First-principles data

Formula	Space group	Case	Functional	Remark	Result	experiment
Si2Ge3C	Imm2	at 5 GPa	LAK	-	V/N 18 Å^3/atom	-
BaLi₄N₂	I4₁/amd, No. 141	-	PBEsol	-	θD^el 357.7 K	-
cubic diamond (carbon)	-	+1.12% shear, axes [001] and [110]	N12	without LO-TO splitting	highest phonon wavenumber at q = 0 (without LO–TO splitting) 1307 cm^-1	unstrained C (diamond, Fd-3m): highest zone-centre phonon 1332 cm⁻¹ (single crystal, T2g, Raman)
GaYCaSi	Amm2, No. 38	-	mBEEF	doubtful: it includes the strain energy of another functional's geometry	formation energy -0.6 eV/atom	-
GeSiC2	R3m	+0.5% uniaxial strain along [0001]	PBEsol	-	elastic strain energy 0.392 meV atom⁻¹; axial stress under uniaxial loading (tensile positive) 2.252 GPa	-
Li3PTeSe3	Cm	+1.5% biaxial strain in the (100) plane, other dimensions held	r2SCAN	-	elastic strain energy 2.130 meV atom⁻¹; mean in-plane stress (negative in compression) 0.894 GPa	-
ruthenium monoaluminide (RuAl)	I4₁/amd, No. 141	at the lattice parameters of RuPt	LDA	-	calculated band gap 0.0 eV	unstrained RuAl (Pm-3m): band gap 0 eV (metallic, no gap)
Pb₂MgS₂Se	Immm, No. 71	-	PBEsol	-	wavenumber of the lowest-lying optical phonon at the Brillouin zone centre (negative if imaginary) 55.61 cm^-1	-
In₄NAs₃	P3m1, No. 156	-	r²SCAN+SOC	-	V/N 25 Å^3/atom	-
Co₄RhTi	F4̄3m, No. 216	-	PBEsol	-	net magnetic moment μ 1.0 μ_B/atom	-
BiZr₂Ti₂Sb	Cmcm, No. 63	-	HSE06	-	V/N 21 Å^3/atom	-
AuAsSe	Cm, No. 8	at the lattice parameters of AuAsTe	rVV10	-	N(E) within ~0.2 eV of EF 0.287 states/eV per atom	-
Ag₃Pt	Pm3̄m, No. 221	-	HSEsol	without LO-TO splitting	highest phonon wavenumber at q = 0 (without LO–TO splitting) 185 cm^-1	-
strontium hexafluorogermanate (SrGeF₆)	Fm3̄m, No. 225	-	r2SCAN	-	electron effective mass 0.65 mₑ	-
dilithium peroxide (LiO)	P6̄m2, No. 187	-	r²SCAN+D3(BJ)-ATM	-	mean high-frequency relative permittivity 2.750; direction-averaged n(0) 1.658; ne − no 0.300	-
cubic perovskite caesium magnesium chloride	-	-	B3PW91	without LO-TO splitting	highest phonon wavenumber at q = 0 (without LO–TO splitting) 210 cm^-1	-